DFT-PBEsol gives CuCrS2 (R3m) a lattice parameter along the a axis of 3.462 angstrom and a c lattice constant of 18.13 angstrom. When it is measured, a = 3.482, c = 18.686 Å (diffraction).